CsAg2BiS3 (P21/c): calculated and measured properties

Volume: experiment: 26.34 Å³/atom (diffraction) | calculated: r2SCAN+rVV10 26.18 Å³/atom; DFT-r2SCAN 27.08 Å³/atom